Computed values

Al2AsSb [P-4m2]; DFT-LDA (remark: doubtful); static dielectric constant κ 12.8
Li3AgGe2O6 [P21]; GGA-PBEsol; static dielectric constant κ 9.8
KPSSe [Cc]; GGA-PBEsol; static dielectric constant κ 8.2
MgCdZn2TeSe3 [Cm]; r²SCAN; static dielectric constant κ 9.3
BaSrHf2O6 [R3], +1.5% shear strain between [0001] and [11-20]; GGA-PBEsol; static dielectric constant κ 13.9
YScIn2N4 (yttrium scandium indium nitride) [P-42m]; GGA-PBEsol (remark: doubtful); static dielectric constant κ 12.5
Cs3RbTe2 (cesium rubidium telluride) [P-4m2], +0.75% biaxial strain parallel to (001); r2SCAN+D3(BJ); static dielectric constant κ 5.7
InVO4 [Cmcm], +1.5% biaxial strain in the (100) plane; GGA-PBEsol; static dielectric constant κ 9.5
AsCaNa3Sb2Sr2 [Amm2]; GGA-PBEsol (remark: doubtful); static dielectric constant κ 17.9
AgHfO5P [C2/c]; r²SCAN; static dielectric constant κ 15.6
Ca2SiGeO6 [Pmc21]; r²SCAN; static dielectric constant κ 33.2
BaCdO2 [R-3m]; GGA-PBEsol; static dielectric constant κ 26.5
BiLaO2Se [I4mm]; GGA-PBEsol; static dielectric constant κ 42.1
n = 2 Ruddlesden–Popper O7Sr3Ti2, shear strain of +1.5% between the [100] and [001] directions; r²SCAN; static dielectric constant κ 126.8; vs measured: unstrained O7Sr3Ti2 (Ruddlesden-Popper n=2, I4/mmm): static permittivity 57.9 (ceramic, 300 K, dielectric measurement)
coesite (SiO2) [C2/c], +2.4% biaxial strain in the (100) plane; GGA-PBEsol; static dielectric constant κ 5.3; vs measured: unstrained SiO2 (amorphous, silica glass): static permittivity 3.8 (298 K)
Na2SnCl6 (sodium tin chloride) [P-31m]; r²SCAN; static dielectric constant κ 6.4
Ba2BrCIN2 [Cm], at p = 3 GPa; r²SCAN; static dielectric constant κ 7.7
BrCsF2 [Pnnm], +0.5% biaxial strain parallel to (010); GGA-PBEsol; static dielectric constant κ 6.0
SrPdH6 (strontium palladium hydride) [R-3m], [0001] axis strained by -2.25%, remaining dimensions unchanged; r²SCAN; static dielectric constant κ 12.3
Br4I2Rb2Te [I4/m]; GGA-PBEsol; static dielectric constant κ 9.0
Al2Na2SSe2Te [C2]; GGA-PBEsol; static dielectric constant κ 9.0
Ag2BaHfSSe3 [P1]; GGA-PBEsol; static dielectric constant κ 13.9
Cu2Rb2SSe [Amm2]; r²SCAN; static dielectric constant κ 7.1
BeCu2S4Si [I-42m], +1% biaxial strain parallel to (100); GGA-PBEsol; static dielectric constant κ 9.4
CdZn3W4O16 (cadmium zinc tungsten oxide) [P2], under biaxial strain of +2% in the (100) plane, other dimensions fixed; r²SCAN; static dielectric constant κ 20.6
MgSe (magnesium selenide) [P42/mnm], under biaxial strain of +1.6% in the (100) plane, other dimensions fixed; PBEsol+D4; static dielectric constant κ 7.2
InPSZn [R3m]; GGA-PBEsol (remark: doubtful); static dielectric constant κ 12.1
Li2TiCl6 (lithium titanium chloride) [R-3]; r2SCAN+D3(BJ)-ATM; static dielectric constant κ 9.1
CsRb5Au2Br4 (cesium rubidium gold bromide) [C2/m], -1.5% biaxial strain parallel to (001); r2SCAN+D4; static dielectric constant κ 5.1
Mg3STe2 [Cc], +0.75% biaxial strain parallel to (001); GGA-PBEsol; static dielectric constant κ 8.0
Be2STe [I-42d], under biaxial strain of +3.6% in the (001) plane, other dimensions fixed; GAM; static dielectric constant κ 9.3
ZnHfO3 (zinc hafnium oxide) [R3c]; GGA-PBEsol; static dielectric constant κ 30.0